Q: What does r2SCAN+rVV10 give for Li2FeCoP2 (No. 115) (biaxial ε_∥ = +1%, (001) plane) (remark: doubtful: the average over energy may be far from the value at the Fermi level itself, and can even change the other way)?
A: The density of states within about 0.2 eV of the Fermi level is 0.217 states/eV per atom.

Task: estimate the DFT-PBEsol result for HfNb3Al2C2 (No. 156).
Answer: density of states within about 0.2 eV of the Fermi level 0.371 states/eV per atom

In the lab, Ni (Fm-3m) shows a shear modulus of 76 GPa (fcc), a Young's modulus of 210 GPa (approximate) and a C11 of 261 GPa.
Task: estimate the optB86b-vdW result for Ni.
Answer: density of states within about 0.2 eV of the Fermi level 1.677 states/eV per atom, mean Fermi velocity 2.811 10⁵ m/s, spin polarisation near the Fermi level -80.05 %, shear modulus (Hill average) 98.54 GPa, Young's modulus (Hill average) 255.7 GPa and elastic constant C11 291.5 GPa

Task: estimate the DFT-PBE result for Se (No. 12) (under an applied pressure of 6 GPa) (remark: doubtful: the k-mesh, or the interpolation on it, may be too coarse).
Answer: density of states within about 0.2 eV of the Fermi level 0.096 states/eV per atom

Task: estimate the AM05 result for Cu2CdZnO4 (No. 6).
Answer: density of states within about 0.2 eV of the Fermi level 0.783 states/eV per atom and largest spin moment on one atom 0.000 μB

Task: estimate the TPSS result for RhCu (No. 65) (under an applied pressure of 12 GPa).
Answer: density of states within about 0.2 eV of the Fermi level 1.187 states/eV per atom and mean Fermi velocity 3.666 10⁵ m/s

As measured, Ag3Sn (Pmmn) has a Young's modulus of 78.9 GPa (nanoindentation).
Task: estimate the DFT-PBEsol result for Ag3Sn (No. 221).
Answer: density of states within about 0.2 eV of the Fermi level 0.317 states/eV per atom, shear modulus (Hill average) 26.15 GPa, Young's modulus (Hill average) 72.17 GPa, elastic constant C11 124.9 GPa, elastic constant C12 88.02 GPa and elastic constant C44 33.03 GPa

Q: What does DFT (LDA) give for IrSi (Pm-3m)?
A: The density of states within about 0.2 eV of the Fermi level is 1.132 states/eV per atom.

Q: What does WC give for B1 SiC?
A: The density of states within about 0.2 eV of the Fermi level is 0.136 states/eV per atom.

Task: estimate the LAK result for ordered Ru2As0.5P0.5 (No. 99).
Answer: density of states within about 0.2 eV of the Fermi level 0.928 states/eV per atom

Q: What does TPSS give for NbZrV2Si4 (No. 25)?
A: The density of states within about 0.2 eV of the Fermi level is 0.675 states/eV per atom.

Q: What does LDA (VWN) give for AuHg3 (No. 194) (remark: doubtful)?
A: The density of states within about 0.2 eV of the Fermi level is 0.353 states/eV per atom.